Calculated properties

A sheet of HfZrSe2Te2 (Pm) (2 layers) was studied in PBE+D3(BJ) (remark: doubtful), where its E_vac − EF equals 4.91 eV. Within DFT (PBE), a (010) slab of ordered Sc0.6In0.4N (Immm, No. 71) (6.9 Å thick) is found to have an IP of 4.00 eV. Within PBE+D3(BJ), a free-standing 2D crystal of Sn2GeS2Se4 (Cm, No. 8) (1-layer-thick film) is found to have a mh* (harmonic average over directions) of 0.378 m_e. Within PET-OMat-S (machine-learned potential), ordered Cd0.5Hg0.5Se0.25Te0.75 (P3m1, No. 156) is found to have a frequency of the lowest Γ-point optical mode (negative values denote imaginary frequencies) of 20.20 cm^-1. Within MACE-MPA-0 (machine-learned potential), BiNbLi2O6 (R-3, No. 148) is found to have a V/N of 11.9 Å³ per atom. A (010) slab of Cr3Ti3S (Cm, No. 8) (7.6 Å thick) was studied in PET-OMat-S (machine-learned potential), where its surface energy per unit area equals 1.51 J/m2. Within rigid-ion Morse (force field), ordered Sn0.25Si0.5Ge0.25O2 (P2, No. 3) (remark: doubtful: it relaxed to a cell whose proportions differ from the given one's by over 8%) is found to have a Debye temperature (elastic) of 692.0 K. MnZrSr2O6 (P4/mmm, No. 123) was studied in r2SCAN meta-GGA (remark: not the ground state; doubtful: it includes the strain energy of another functional's geometry), where its heat of formation equals -3.07 eV atom⁻¹. sodium lutetium sulfide (NaLuS2) (R-3m, No. 166) was studied in SevenNet-0 (machine-learned potential), where its V/N equals 22.0 Å³ per atom. Experimentally, it has a volume of 21.49 Å³/atom (293 K, diffraction). Within WC, rutile TiO2 (P42/mnm) is found to have a theoretical band gap of 1.72 eV. Measurements on it find a band gap of 3.02 eV (rutile). Within HSE06@PBE, neutral V_Ga in gallium(III) nitride (GaN) (supercell size: 36 atoms) (remark: doubtful) is found to have a M_tot per cell of 3 Bohr magnetons. Neutral V_O in infinite-layer CuCaO2 (32-atom cell, chemical potentials of the pure elements) was studied in DFT (PBEsol), where its defect formation energy equals 2.52 eV. A (100) slab of Cu3Mn2 (C2/m, No. 12) (3.7 Å thick) was studied in DFT (PBEsol), where its E_vac − EF equals 4.15 eV. A (010) slab of ordered In0.25Ga0.75As0.25P0.25Sb0.5 (Cm, No. 8) (10.5 Å thick) was studied in MACE-MPA-0 (machine-learned potential), where its surface energy per unit area equals 0.44 J/m2. Within SCAN, Al_As (next to 3 Nb and 2 Ta) in MoNb2TaAs8 (Cm, No. 8) (doped with 6.25% aluminum) is found to have an electronic DOS in a window of about ±0.4 eV centered on the Fermi energy of 0.275 states/eV per atom. Within PBE+D3(BJ), HfSeTe (P3m1, No. 156) is found to have a V/N of 26.5 Å³ per atom. As_S in indium monosulfide (InS) (Pnnm, No. 58) (doped with 12.5% arsenic) was studied in DFT (PBE) (remark: doubtful: the moment doesn't fit the electron count, so bands are partly filled on this k-mesh), where its theoretical largest gap near EF equals 0.844 eV and its theoretical energy separation between the highest filled and lowest empty states equals 0.000 eV. As measured, undoped InS (Pnnm) has a band gap of 1.9 eV (single crystal, 300 K, optical measurements). A (11-20) slab of AlAg (R-3m, No. 166) (5.8 Å thick) was studied in EAM (force field), where its surface energy per unit area equals 1.12 J/m2. Within DFT (PBEsol), a (100) slab of ordered ZnS0.6Se0.4 (C2, No. 5) (13.0 Å thick) is found to have a surface energy per unit area of 0.90 J/m2. Within DFT-LDA, P_S (site 1 of 2) in lithium hydrogen sulfide (LiHS) (Pmc2_1, No. 26) (on 1 of 8 sublattice sites) is found to have a M_tot per cell of 1 Bohr magnetons and a maximum spin magnetic moment on a single atom of 0.646 Bohr magnetons. Within DFT (PBE), the (001) surface of rock-salt ScSb (Fm-3m) (8.8 Å film) is found to have an electronic DOS in a window of about ±0.2 eV centered on the Fermi energy of 0.167 states/eV per atom. Mg_Sb in Sb2Se2Te (R-3m, No. 166) (doped with 7.14% magnesium) was studied in PBE+D3(BJ), where its unit cell dimension a equals 4.082 Å, its c-axis lattice parameter equals 28.64 Å, its average of the 6 shortest interatomic distances from the doping site equals 2.877 Å and its atomic volume change ΔΩ/Ω0 equals -1.085 %. Within DFT (PBE), the (10-10) surface of TiTaC2 (R-3m) (4.5 Å film) is found to have an electronic DOS in a window of about ±0.2 eV centered on the Fermi energy of 0.719 states/eV per atom. Within DFT (PBEsol), the (0001) surface of Ge (P63/mmc) (12.4 Å film) is found to have a theoretical band gap of 0.00 eV. A (100) slab of ordered Sn0.5Si0.5 (I-4m2, No. 119) (8.0 Å thick) was studied in RPBE, where its E_vac − EF equals 4.02 eV. A sheet of 1T-TaSe2 (P-3m1) (1 layer) was studied in PBE+D3(BJ), where its average nearest-neighbor distance ⟨dNN⟩ equals 2.599 Å, its thickness excluding van der Waals radii equals 3.334 Å and its unit cell dimension a equals 3.454 Å. In3Al3S2Se4 (Cm) was studied in PBE+D3(BJ), where its ρ equals 4.351 g cm⁻³, its average nearest-neighbor distance ⟨dNN⟩ equals 2.492 Å, its unit cell dimension a equals 16.47 Å, its unit-cell parameter b equals 3.810 Å, its c-axis lattice parameter equals 11.96 Å and its β angle of the conventional unit cell equals 125.0 °. N_O (4-fold site) in Na4SeSO8 (F222, No. 22) (on 1 of 16 sublattice sites) was studied in HSE06@PBE (remark: doubtful), where its theoretical largest gap near EF equals 2.716 eV. A (010) slab of InCuSSe (Cc, No. 9) (4.1 Å thick) was studied in DFT (PBE), where its surface energy per unit area equals 0.27 J/m2. Within DFT (PBE), the (10-10) surface of AgNiSn2 (P-3m1) (14.3 Å film) is found to have a surface energy per unit area of 0.79 J/m2. Within MACE-MPA-0+D3(BJ) (machine-learned potential), Sn3ZnO4 (Pmm2) (remark: without LO-TO splitting) is found to have an ω_max(Γ) of 530 cm^-1. CuPt-ordered In0.5Ga0.5Sb was studied in DFT (PBEsol), where its unit cell dimension a equals 4.459 Å, its c-axis lattice parameter equals 21.88 Å, its ρ equals 5.660 g cm⁻³, its average nearest-neighbor distance ⟨dNN⟩ equals 2.690 Å and its shortest interatomic distance d_min equals 2.645 Å.